First-principles data

compound; space group; system; functional; remark; formation energy [eV/atom]; measured
Mo2N; P63/mmc; -; PBE; -; -0.3; Mo2N (phase not stated): formation enthalpy = -19.5 kcal/mol, or -0.2819 eV/atom (298 K)
hexagonal PbTe; P6₃/mmc; -; revTPSS; doubtful: it includes the strain energy of another functional's geometry; -0.4; PbTe (Fm-3m): formation enthalpy = -70.7 kJ/mol (298 K)
trigonal In₂SSe; P-3m1; 2D sheet, number of layers: 1; SevenNet-l3i5 (machine-learned potential); doubtful: it includes the strain energy of another functional's geometry; -0.5; -
hexagonal MoN₂W; P6₃/mmc; -; PET-OMat-S (machine-learned potential); -; -0.4; -
Cs2SiSe3; C2/m; -; PBE+D3(BJ); doubtful: it includes the strain energy of another functional's geometry; -1.0; -
tetragonal AgCo₂Ta; P4/mmm; -; MACE-MPA-0 (machine-learned potential); -; 0.1; -
TaSe2; P63/mmc; sheet, 1 layer; r2SCAN; doubtful: it includes the strain energy of another functional's geometry; -0.9; -
orthorhombic S₂Se₂TiZr; Cmmm; -; PBE; doubtful: it includes the strain energy of another functional's geometry; -1.2; -
YLu3Hf8Zr4; P-6m2; -; PBEsol; -; 0.0; -
orthorhombic Sb₂Se₃; Pnma; -; LDA; doubtful: it includes the strain energy of another functional's geometry; -0.3; formation enthalpy = -128 kJ/mol (at 298.15 K, by direct synthesis calorimetry)
NaMoO2; R-3m; -; PBE; doubtful: it includes the strain energy of another functional's geometry; -1.6; -
B33 NiZr; Cmcm; -; PW91; -; -0.5; formation enthalpy = -101 kJ/mol, or -0.5234 eV/atom (298 K, direct synthesis calorimetry)
rhombohedral B₂CTe; R3m; -; LDA; doubtful: it includes the strain energy of another functional's geometry; 0.8; -
monoclinic C₃GeSiSn; Cm; -; SevenNet-0 (machine-learned potential); -; 0.4; -
monoclinic SSe₇W₄; Cm; 2D sheet, number of layers: 1; SevenNet-l3i5+D3(BJ) (machine-learned potential); -; -0.5; -
wurtzite CdSe; P6₃mc; -; PET-MAD-S 1.6 (machine-learned potential); -; -0.8; formation enthalpy = -143.1 kJ/mol (α, 298.15 K, selected value from second and third law evaluations, vapour pressure and EMF)